PBEsol run on ordered In0.75Al0.25Sb0.625As0.375 [Cm] (remark: without LO-TO splitting) finished: highest-frequency Γ mode without LO–TO splitting = 329 cm^-1
r2SCAN run on SrCu2O2 [I41/amd], -1% uniaxial strain along [001] finished: total (electronic + ionic) dielectric constant = 14.3
vdW-DF3-opt1 run on K2CaMgAs2 [P-4m2] finished: calculated E_g^dir = 1.340 eV
PBEsol run on K2CaGe2S4 [C2/m] finished: θ_D from elastic constants = 252.9 K
r2SCAN run on TaNb3Pt [Cm] finished: cell volume per atom = 17.4 Å3/atom
LDA run on rock salt PbS finished: G_Hill = 35.35 GPa, aggregate Young's modulus Y (VRH) = 89.87 GPa, elastic tensor component C11 = 163.8 GPa, elastic tensor component C12 = 16.24 GPa, elastic tensor component C44 = 20.54 GPa, Poisson's ratio (Voigt–Reuss–Hill average) = 0.271; vs experimental value: shear modulus = 32.6 GPa (galena), Young's modulus = 70.2 GPa (300 K, ultrasonic pulse-echo), C11 = 127 GPa (rock salt, 300 K), C12 = 29.8 GPa (300 K), C44 = 24.8 GPa (300 K), Poisson's ratio = 0.267 (treated as isotropic solid)
PBEsol run on calcite-type MgCO3, at 15 GPa finished: G_Hill = 87.61 GPa, aggregate Young's modulus Y (VRH) = 226.4 GPa, elastic tensor component C11 = 365.1 GPa, elastic tensor component C12 = 130.1 GPa, elastic tensor component C13 = 119.3 GPa; vs experimental value: MgCO3 (R-3c) at ambient pressure: C11 = 259 GPa (ultrasonic), C12 = 76 GPa (Brillouin scattering), C13 = 58.8 GPa (ultrasonic); MgCO3 (calcite type, R-3c) at ambient pressure: shear modulus = 67.93 GPa (298 K, Hill average of single-crystal stiffnesses, ultrasonic pulse); MgCO3 (magnesite, R-3c) at ambient pressure: Young's modulus = 169.7 GPa
AM05 run on Na3MnH6 [R-3] finished: net magnetization = 0.20 μ_B/atom
r2SCAN run on RbTaF6 [Fm-3m] finished: cell volume per atom = 26.3 Å3/atom
HSE06 run on chalcopyrite ZnSnP2 [I-42d] finished: calculated band gap = 1.69 eV; vs experimental value: band gap = 1.66 eV (298 K, direct)
r2SCAN run on TiOsIrIn [F-43m] finished: elastic tensor component C44 = 129.9 GPa, Poisson's ratio (Voigt–Reuss–Hill average) = 0.293, longitudinal wave velocity of the polycrystalline aggregate = 5.200 km s⁻¹, isotropic aggregate V_S = 2.816 km s⁻¹, θ_D from elastic constants = 373.9 K
SCAN+rVV10 run on Al2CO [R-3m] finished: electron band mass = 0.30 m₀